Crystal, Symmetry, Case, measured, Functional, Remark, Volume per atom [Å³ per atom]
CaCo2P2, I4/mmm, -, -, DFT-HSE06, -, 13.9
NaCaAs, F-43m, -, -, DFT-PBEsol, -, 27.1
Na2CdSnBr6, R3, -, -, DFT-PBEsol, -, 30.2
GaAl3P2As2, Pmm2, -, -, GFN1-xTB (tight binding), -, 21.8
LiMgPtSn, F-43m, -, volume = 16.36 Å³/atom (diffraction), DFT (LDA), -, 16.0
Cd2ICl3, Cm, -, -, vdW-DF3-opt1, -, 27.7
BeC2, P42/mnm, -, -, DFT (LDA), -, 9.0
TiNb2Al9, Fmmm, -, -, PET-MAD-S 1.6 (machine-learned potential), -, 15.7
CoNiZnSn, F-43m, -, -, DFT-PBEsol, -, 13.1
BeZnTe2, Cm, -, -, DFT-HSE06, -, 25.5
BaBe2PAs, I4mm, -, -, SevenNet-0 (machine-learned potential), doubtful: it relaxed to a cell whose proportions differ from the given one's by over 8%, 18.8
SnGe3C2, P3m1, at 7.5 GPa, -, r²SCAN-L, -, 16.1
KRhSe2, R3m, biaxially strained by -1.5% in the (0001) plane, -, PET-OMAD-S (machine-learned potential), -, 22.0
B7N5P2, I-4m2, -, -, DFT-r2SCAN, -, 7.4
GaAl3N3P, Amm2, -, -, BEEF-vdW, -, 13.1
Sr3Ca3GeO8, C2/m, -, -, DFT-r2SCAN, -, 15.4
SbVO4, C2, -, -, DFT-PBEsol, -, 16.4
VIr7, Fm-3m, -, -, rSCAN, -, 14.1
InGaB2N4, Amm2, +2.4% uniaxial strain along [010], -, r²SCAN+D3(BJ)-ATM, -, 9.3
Au2SbAsS4, P1, biaxially strained by -2% in the (010) plane, -, DFT-r2SCAN, -, 25.8
HfSTe, C2/m, -, -, vdW-DF2, -, 30.9
InGa3Te3Se, P3m1, -, -, r²SCAN+D3(BJ), -, 30.3
SrPbTeO6, P312, -, -, PET-OMAD-S (machine-learned potential), -, 15.5
Cu3Ag, I4/mmm, -, -, DFT-PBEsol, -, 12.7